DFT results

Li$_3$TaO$_4$ (trilithium tantalate) [P2/c, #13] was studied in hybrid DFT (HSE06), where its theoretical largest E$_g$ near the Fermi energy equals 6.189 eV and its theoretical HOMO-LUMO energy gap ΔE$_{HL}$ equals 6.189 eV. In the lab, Li3TaO4 (alloy, Fm-3m) shows a band gap of 4.65 eV. Within DD-RSH-CAM, a substitutional rubidium impurity at the potassium site in tetragonal KNaHgTe2 [#119] (site fraction 1/9) is found to have a theoretical largest E$_g$ near the Fermi energy of 1.215 eV and a theoretical HOMO-LUMO energy gap ΔE$_{HL}$ of 1.215 eV. The Cl$_{As}$ defect in AlAs (aluminium arsenide) (on 1 of 27 sublattice sites) was studied in rev-vdW-DF2, where its theoretical largest E$_g$ near the Fermi energy equals 1.190 eV and its theoretical HOMO-LUMO energy gap ΔE$_{HL}$ equals 0.000 eV. Experimentally, undoped AlAs (F-43m) has a band gap of 2.16 eV (298 K). The neutral V$_{Ba}$ defect in BaMg$_2$As$_2$O$_8$ [R-3, #148] (periodic cell with 52 atoms) was studied in WC, where its theoretical largest E$_g$ near the Fermi energy equals 3.734 eV and its theoretical HOMO-LUMO energy gap ΔE$_{HL}$ equals 0.000 eV.